DFT results

formula & symmetry & system & measured & functional & remark & volume [A^3/atom] \\
\hline
SnZrSe$_2$S$_2$ & P$\bar{4}$, tetragonal & +1.6% biaxial strain in the (110) plane & - & GGA-PBEsol & - & 29.5 \\
GaMn$_3$ & P6$_3$/mmc, hexagonal & at 2 GPa & - & GGA-PBEsol & not the ground state & 11.2 \\
molybdenum iron boride (Mo$_2$FeB$_2$) & P4/mbm, tetragonal & +0.8% biaxial strain in the (110) plane & unstrained Mo2FeB2 (P4/mbm): volume 10.60 Å³/atom (diffraction) & SevenNet-l3i5 (machine-learned potential) & - & 10.6 \\
SnMg$_2$SiAs$_4$ & I$\bar{4}$2m, tetragonal & - & - & GGA-PBEsol & - & 25.3 \\
BiAg$_4$Au$_5$ & P3m1, trigonal & - & - & PET-OMAD-S (machine-learned potential) & - & 20.3 \\
Cu$_{10}$PtNi$_5$ & Cmmm, orthorhombic & - & - & GGA-PBEsol & - & 11.3 \\
Zr3W2 & I4/mmm & +1.6% uniaxial strain along [001] & - & DFT-LDA & - & 18.7 \\
Y$_6$AsBi$_3$Sb$_2$ & C2, monoclinic & -1.5% uniaxial strain along [100] & - & GGA-PBEsol & - & 28.4 \\
alpha-krypton(II) fluoride & I4/mmm, tetragonal & at 0.5 GPa & - & rev-vdW-DF2 & - & 17.9 \\
Ca3Y & Cmmm & at 6 GPa & - & GGA-PBEsol & - & 30.4 \\
BiAgAu$_4$ & C2/m, monoclinic & - & - & r2SCAN meta-GGA & - & 19.6 \\
Zr$_6$CSb & R$\bar{3}$, rhombohedral & - & - & GGA-PBEsol & - & 20.3 \\
NbHf$_3$O$_8$ & Cmmm, orthorhombic & -2% uniaxial strain along [001] & - & GGA-PBEsol & - & 10.5 \\
VFeCoGe & P4mm & - & - & TM & - & 11.7 \\
Sn$_2$AgNiPd$_4$ & Pmmm, orthorhombic & - & - & r2SCAN meta-GGA & - & 15.8 \\
FeCr$_3$ & Cmcm, orthorhombic & -2.4% biaxial strain in the (001) plane & - & MEAM (force field) & - & 11.5 \\
BiHgSrNa & F$\bar{4}$3m, cubic & -3% biaxial strain in the (001) plane & - & HSE06 hybrid DFT & - & 29.8 \\
manganese monoselenide (MnSe) & P6$_3$/mmc, hexagonal & - & MnSe (P63mc): volume 24.70 Å³/atom (diffraction) & CHGNet 0.3.0 (machine-learned potential) & not the ground state; doubtful: it relaxed to a cell whose proportions differ from the given one's by over 8% & 20.0 \\
ZrHf$_3$O$_8$ & P$\bar{4}$m2, tetragonal & - & - & SevenNet-0 (machine-learned potential) & - & 11.4 \\
Cr2Ir & Cmcm & - & - & MACE-MPA-0 (machine-learned potential) & - & 12.9 \\
Pd2AsTe & P-6m2 & - & - & BLYP & - & 21.8 \\
C$_{10}$H$_{34}$N$_4$Na$_2$O$_{22}$P$_4$ & P$\bar{1}$, triclinic & - & volume 8.98 Å³/atom (193 K, diffraction) & r2SCAN+D3(BJ) & - & 8.7 \\
BiInPdNi$_3$ & P$\bar{6}$m2, hexagonal & - & - & r2SCAN meta-GGA & - & 15.5 \\
C20H10N2 & P-1 & - & volume 10.24 Å³/atom (100 K, diffraction) & r2SCAN+D4 & - & 9.9 \\
LuBiC3N6 & R3 & -2% biaxial strain in the (0001) plane & - & PET-OMat-S (machine-learned potential) & - & 16.2 \\
HgMg$_5$S$_4$Se$_2$ & P3m1, trigonal & - & - & WC & - & 24.7 \\
MoTaCr$_2$C$_4$ & Pmm2, orthorhombic & +1.5% uniaxial strain along [010] & - & MACE-MPA-0 (machine-learned potential) & - & 9.8 \\
AlInCl$_6$ & C2, monoclinic & +0.5% uniaxial strain along [100] & - & r2SCAN+D3(BJ) & - & 24.3 \\
ZnIn$_4$S$_3$ & P2/c, monoclinic & - & - & PET-OMAD-S (machine-learned potential) & - & 21.8 \\
CuNiPdSb & Pmmm, orthorhombic & - & - & DFT-LDA & - & 13.7 \\
AlGa$_6$AsSb$_6$ & Imm2, orthorhombic & - & - & GAM & - & 30.4 \\
AlCuS2 & R-3m & - & AlCuS2 (I-42d): volume 18.38 Å³/atom (diffraction) & MACE-MPA-0+D3(BJ) (machine-learned potential) & - & 18.0 \\